DFT results

Crystal & Symmetry & Case & Method & Result & lab value \\
\hline
2H-NiBaO3 & - & biaxial ε∥ = -2%, (11-20) plane & HSE06 & volume per atom 12.8 Å³ per atom & unstrained NiBaO3 (P63/mmc): volume = 13.20 Å³/atom (diffraction) \\
hexagonal Ca-Li-Bi compound CaLiBi & P63/mmc & - & rMS-RPBEl & E_f -0.78 eV/atom & - \\